{"formula": "K4Ge2Si3O12", "sg": "R-3c, No. 167", "xc": "QSGW with the vertex", "vertex-corrected QSGW band gap [eV]": 7.43, "Eg^dir (QSGW + vertex) [eV]": 7.43}
{"formula": "LiInTe2", "sg": "I-42d, No. 122", "expt.": "band gap = 1.46 eV (chalcopyrite), band gap = 1.5 eV (tetragonal, direct)", "xc": "QSGW with the vertex", "vertex-corrected QSGW band gap [eV]": 2.99, "Eg^dir (QSGW + vertex) [eV]": 2.99}
{"formula": "TeSe", "sg": "P1, No. 1", "expt.": "Se0.5Te0.5 (alloy, P3121): optical gap = 0.75 eV (approximate, nominal composition, optical absorption)", "xc": "QSGW with the vertex", "vertex-corrected QSGW band gap [eV]": 1.11, "Eg^dir (QSGW + vertex) [eV]": 1.17}
{"formula": "defect chalcopyrite CdAl2Te4", "xc": "QSGW with the vertex", "vertex-corrected QSGW band gap [eV]": 3.04, "Eg^dir (QSGW + vertex) [eV]": 3.04}
{"formula": "zinc-blende InSb", "sg": "F-43m, No. 216", "expt.": "band gap = 0.17 eV (zincblende, 300 K), band gap = 0.17 eV (sphalerite, 300 K, direct)", "xc": "QSGW with the vertex", "vertex-corrected QSGW band gap [eV]": 0.30, "Eg^dir (QSGW + vertex) [eV]": 0.30}
{"formula": "Zn2AsI", "sg": "I-42d, No. 122", "xc": "QSGW with the vertex", "vertex-corrected QSGW band gap [eV]": 2.67, "Eg^dir (QSGW + vertex) [eV]": 2.67}
{"formula": "InSbTe3", "sg": "R3m", "xc": "QSGW with the vertex", "vertex-corrected QSGW band gap [eV]": 0.00}
{"formula": "Sr3Al2O6", "sg": "I4/mmm, No. 139", "expt.": "Sr3Al2O6 (Pa-3): band gap = 6.3 eV", "xc": "QSGW with the vertex", "vertex-corrected QSGW band gap [eV]": 5.50, "Eg^dir (QSGW + vertex) [eV]": 5.73}
{"formula": "ordered HgGeAs0.5P1.5", "sg": "C2, No. 5", "xc": "QSGW with the vertex", "vertex-corrected QSGW band gap [eV]": 0.51, "Eg^dir (QSGW + vertex) [eV]": 0.51}
{"formula": "ordered Mg0.25Hg0.75S", "sg": "P-43m, No. 215", "xc": "QSGW with the vertex", "vertex-corrected QSGW band gap [eV]": 1.71, "Eg^dir (QSGW + vertex) [eV]": 1.71}
{"formula": "ordered ZnSe0.2S0.8", "sg": "I-4m2, No. 119", "xc": "QSGW with the vertex", "vertex-corrected QSGW band gap [eV]": 3.72, "Eg^dir (QSGW + vertex) [eV]": 3.72}
{"formula": "Na2MgHfO4", "sg": "P2/m, No. 10", "xc": "QSGW with the vertex", "vertex-corrected QSGW band gap [eV]": 7.61, "Eg^dir (QSGW + vertex) [eV]": 7.61}
{"formula": "Ag2B2SeS3", "sg": "C2", "xc": "QSGW with the vertex", "vertex-corrected QSGW band gap [eV]": 3.21, "Eg^dir (QSGW + vertex) [eV]": 3.34}
{"formula": "cotunnite (PbCl2)", "expt.": "band gap = 4.86 eV (probably a direct gap, at an unstated temperature, from optical spectra, on microcrystals embedded in NaCl), band gap = 4.88 eV (orthorhombic, 298 K)", "xc": "QSGW with the vertex", "vertex-corrected QSGW band gap [eV]": 6.06, "Eg^dir (QSGW + vertex) [eV]": 6.22}
{"formula": "SrZn2As2", "sg": "P-3m1, No. 164", "xc": "QSGW with the vertex", "vertex-corrected QSGW band gap [eV]": 1.51, "Eg^dir (QSGW + vertex) [eV]": 1.51}
{"formula": "BaHfN2", "sg": "P4/nmm, No. 129", "expt.": "band gap = 2.17 eV (polycrystal, optical absorption edge), smallest direct gap = 2.18 eV (298 K, diffuse reflectance)", "xc": "QSGW with the vertex", "vertex-corrected QSGW band gap [eV]": 2.77, "Eg^dir (QSGW + vertex) [eV]": 2.90}
{"formula": "Cd3BeS4", "sg": "I-42m, No. 121", "xc": "QSGW with the vertex", "vertex-corrected QSGW band gap [eV]": 3.29, "Eg^dir (QSGW + vertex) [eV]": 3.29}
{"formula": "Zn2GeSiN4", "sg": "P21", "xc": "QSGW with the vertex", "vertex-corrected QSGW band gap [eV]": 5.05, "Eg^dir (QSGW + vertex) [eV]": 5.05}
{"formula": "chalcopyrite-type ZnSnSb2", "expt.": "band gap = 0.4 eV (chalcopyrite)", "xc": "QSGW with the vertex", "vertex-corrected QSGW band gap [eV]": 0.48, "Eg^dir (QSGW + vertex) [eV]": 0.48}
{"formula": "CaZn2P2", "sg": "P-3m1, No. 164", "xc": "QSGW with the vertex", "vertex-corrected QSGW band gap [eV]": 1.86, "Eg^dir (QSGW + vertex) [eV]": 2.15}
{"formula": "BaHf4N6", "sg": "Cmcm, No. 63", "xc": "QSGW with the vertex", "vertex-corrected QSGW band gap [eV]": 1.73, "Eg^dir (QSGW + vertex) [eV]": 1.73}
{"formula": "BaHfSe3", "sg": "P-1, No. 2", "xc": "QSGW with the vertex", "vertex-corrected QSGW band gap [eV]": 1.10, "Eg^dir (QSGW + vertex) [eV]": 1.10}
{"formula": "GaAlSb2", "sg": "R3m", "xc": "QSGW with the vertex", "vertex-corrected QSGW band gap [eV]": 1.19, "Eg^dir (QSGW + vertex) [eV]": 1.19}
{"formula": "CsYHgSe3", "sg": "Cmcm, No. 63", "expt.": "optical gap = 2.54 eV (orthorhombic, single crystal, (001) face), band gap = 2.54 eV (single crystal, (001) face, single-crystal optical absorption)", "xc": "QSGW with the vertex", "vertex-corrected QSGW band gap [eV]": 3.06, "Eg^dir (QSGW + vertex) [eV]": 3.06}